DFT results

ZnSnSe2, 2D sheet
functional: HSE06@PBE
remark: doubtful
electron affinity (EA): 3.8 eV

ZnPb2H6 [I4/mmm]
functional: r2SCAN meta-GGA
E_f: 0.4 eV atom⁻¹

ZrSnS3Se [P3m1], at 6 GPa
functional: GLLB-SC
calculated E_g (direct): 1.732 eV

cubic perovskite SnPbO3
functional: MACE-MPA-0 (machine-learned potential)
Hill shear modulus: 76.28 GPa
Young's modulus E in the Hill approximation: 195.3 GPa
elastic stiffness coefficient c11: 258.2 GPa
elastic stiffness coefficient c12: 93.35 GPa
elastic stiffness coefficient c44: 72.43 GPa
isotropic Poisson ratio (VRH): 0.281

rhombohedral Sb, biaxially strained by +2.4% in the (0001) plane
functional: PBE+D3
frequency of the lowest Γ-point optical mode (negative values denote imaginary frequencies): 83.23 cm^-1

In4TeSeS2, 2D sheet
functional: DFT-LDA
remark: doubtful
electron affinity (EA): 4.3 eV

PbSiGe2 [P-4m2], +1% [110] uniaxial strain
functional: PW91
remark: doubtful
density of states within about 0.2 eV of the Fermi energy: 0.080 states/eV per atom

ordered PdSe0.5Te0.5 [P-6m2], biaxially strained by +1% in the (0001) plane
functional: PET-MAD-S 1.6 (machine-learned potential)
frequency of the lowest Γ-point optical mode (negative values denote imaginary frequencies): 66.15 cm^-1

WSSe, 2D sheet
functional: PET-OMat-S (machine-learned potential)
E_f: -0.5 eV atom⁻¹

Ni4B3 [Pnma], biaxially strained by -0.8% in the (010) plane
functional: DFT (PBEsol)
a: 11.72 Å
unit-cell edge length b: 3.008 Å
c-axis length: 6.440 Å
volumetric mass density: 7.821 g/cm3
mean NN distance: 1.978 Å
minimum first-shell distance around B: 1.790 Å
observed: Ni4B3 (Pnma): a = 11.954, b = 2.982, c = 6.568 Å (diffraction, on the paper's own axes); unstrained Ni4B3 (o-Ni4B3, orthorhombic, Pnma): density 7.55 g/cm³

NbTiPb2O6 [P4/mmm]
functional: DFT (PBEsol)
volume per atom: 13 Å³ per atom

SnMgO2 [Pm]
functional: PBE+D3(BJ)
E_f: -1.9 eV atom⁻¹

Pt6MoNb [P-6m2], with the lattice vectors of NbMoCo6
functional: DFT (PBEsol)
calculated electronic band gap: 0.0 eV

TaRu3O8 [Cmmm]
functional: MACE-MPA-0 (machine-learned potential)
bulk modulus B: 211 GPa

orthorhombic perovskite NbKO3
functional: GW (G₀W₀@PBE)
calculated electronic band gap: 3.2 eV

wurtzite ZnO [P63mc]
functional: DFT-LDA
a: 3.198 Å
c-axis length: 5.167 Å
volumetric mass density: 5.907 g/cm3
mean NN distance: 1.950 Å
minimum first-shell distance around Zn: 1.950 Å
longest Zn–neighbour distance in the first coordination sphere: 1.956 Å
observed: a = 3.252, c = 5.203 Å, density 5.7 g/cm³ (hexagonal, 293 K)

CaGa2P2 [P63/mmc]
functional: r²SCAN+D4
calculated E_g (direct): 1.137 eV

M'-LuTaO4 [P2/c]
functional: r2SCAN meta-GGA
mean distance between the lutetium site and the 8 closest atoms: 2.341 Å

Ni2Pd3PtFe2 [Pmm2]
functional: PW91
density of states within about 0.2 eV of the Fermi energy: 0.810 states/eV per atom
spin polarization ratio near the Fermi energy: -57.45 %
largest atomic spin magnetic moment: 3.059 μ_B

Pd3TeSe5 [P3m1]
functional: MACE-MPA-0 (machine-learned potential)
remark: doubtful: it includes the strain energy of another functional's geometry
E_f: -0.3 eV atom⁻¹

SbGaS3 [R3c], at 0.5 GPa
functional: PBE0@PBE
calculated electronic band gap: 1.8 eV

Hg2SnSe2Te [P3m1], at 1.5 GPa
functional: DFT (PBE)
a: 4.206 Å
c-axis length: 10.22 Å
volumetric mass density: 8.538 g/cm3
mean NN distance: 2.930 Å
mean distance between the mercury site and the 6 closest atoms: 2.956 Å

Ti2ZrHfSi8 [Amm2], +2% equibiaxial strain in (001), other strain components zero
functional: PET-OMat-S (machine-learned potential)
strain energy: 12.38 meV/atom
mean in-plane normal stress in the tension-positive convention: 6.131 GPa

hcp Ag [P63/mmc], -2.4% biaxial strain in the (0001) plane
functional: EAM (force field)
remark: without LO-TO splitting
highest phonon wavenumber at q = 0 (without LO–TO splitting): 170 cm^-1

CdPr3C [Pm-3m]
functional: DFT (PBE)
net spin moment: 1.4 μB/atom

NbNaCl6, 2D sheet, +3% equibiaxial in-plane strain
functional: DFT (PBEsol)
electron affinity (EA): 5.3 eV

ordered Sn0.25Si0.75 [P3m1], +2.4% [1-100] uniaxial strain
functional: r2SCAN meta-GGA
strain energy: 5.667 meV/atom
tension-positive uniaxial stress: 3.170 GPa

AgLiS2 [Pnnm]
functional: DFT (PBEsol)
frequency of the lowest Γ-point optical mode (negative values denote imaginary frequencies): 46.39 cm^-1

gamma-P3N5 [Imm2], +2.4% biaxial strain in the (001) plane
functional: DFT (PBEsol)
calculated electronic band gap: 2.5 eV
observed: P3N5 (amorphous): optical gap 5.1 eV (film, approximate value)

inverse spinel SnMg2O4 [Imma]
functional: r2SCAN meta-GGA
volume per atom: 12 Å³ per atom

HgInO [Cmme]
functional: DFT (PBEsol)
density of states within about 0.4 eV of the Fermi energy: 0.351 states/eV per atom
largest normal-mode wavenumber at the simulation cell's Brillouin-zone center: 451.1 cm^-1

Ga2ScYN4 [I-4]
functional: r2SCAN meta-GGA
volumetric mass density: 4.994 g/cm3
mean NN distance: 2.027 Å
a: 4.873 Å
c-axis length: 9.224 Å
mean distance between the scandium site and the 4 closest atoms: 2.111 Å